Calculated properties

## Ru-Ni-Al compound RuNiAl2 (space group P4/mmm)
r2SCAN meta-GGA results
a-axis length: 4.074 angstrom
length of lattice vector c: 3.011 angstrom
ρ: 7.102 g cm⁻³
⟨d_NN⟩: 2.533 angstrom
d_min(Ni–first shell): 2.533 angstrom
maximum first-shell Ni–neighbour separation r_max: 2.533 angstrom

## Cd-Rh-Al compound Cd2RhAl3 (space group R-3m), at 10 GPa
PBEsol+DMFT results
largest long-lived d-shell local moment in the paramagnetic state: 0.042 Bohr magnetons
largest unscreened (instantaneous) d-shell local moment: 1.034 Bohr magnetons
quasiparticle mass enhancement: 1.020

## Ti-Cu-Ni compound Ti12Cu3Ni (space group I4/mmm), -1% uniaxial strain along [110]
HSE06 hybrid DFT results
calculated E_gap: 0.00 eV

## La-Co-Ag compound La2CoAg (space group P2/m)
r2SCAN meta-GGA results
calculated E_gap: 0.00 eV

## tantalum vanadium cobalt germanide (TaV3Co4Ge4) (space group Pm)
HSE06 hybrid DFT results
calculated E_gap: 0.00 eV

## ScPb (space group Pnma)
r2SCAN+SOC results
electronic DOS in a window of about ±0.2 eV centered on the Fermi energy: 0.678 states/eV per atom

## PtCo2Ge4 (space group R-3m)
r2SCAN+rVV10 results
electronic DOS in a window of about ±0.2 eV centered on the Fermi energy: 0.455 states/eV per atom

## Ta-Fe-Zn compound Ta4FeZn (space group P4/mmm)
HSE06 hybrid DFT results
enthalpy of formation: 0.22 eV/atom

## lead bismuth niobium oxide (Pb2BiNbO6) (space group C2/m)
GGA-PBEsol results
effective mass of electrons: 0.44 m0

## barium hexafluoroiridate(IV) (space group R-3m)
DFT-LDA results
remark: doubtful: it includes the strain energy of another functional's geometry
enthalpy of formation: -2.78 eV/atom

## hafnium vanadium tin sulfide (HfVSn2S8) (space group P3m1), +1% biaxial strain in the (0001) plane, other dimensions held
HSE06+D3(BJ) results
highest spin moment of any atom: 1.215 Bohr magnetons

## Ni3Au8 (space group C2/m)
r2SCAN meta-GGA results
remark: doubtful: the average over energy may be far from the value at the Fermi level itself, and can even change the other way
electronic DOS in a window of about ±0.4 eV centered on the Fermi energy: 0.874 states/eV per atom

## zinc nitride (ZnN6) (space group C2), -3% biaxial strain in the (001) plane, other dimensions held
GGA-PBEsol results
hole effective mass m_h* harmonically averaged over directions: 1.587 m0
energy relative to the unstrained structure: 5.491 meV atom⁻¹
direction-averaged in-plane stress σ_ip (positive for tension): -1.823 GPa

## BaSr2AlO4F (space group I4/mcm), -2.4% biaxial strain in the (110) plane
r2SCAN+D3(BJ)-ATM results
atomic volume: 14.2 Å3/atom

## carbon dioxide (space group Pa-3)
r2SCAN+D4 results
effective mass of electrons: 0.70 m0

## KMnSb (space group P4/nmm)
PET-OMat-S (machine-learned potential) results
atomic volume: 30.9 Å3/atom
observed: volume 29.00 Å³/atom (diffraction)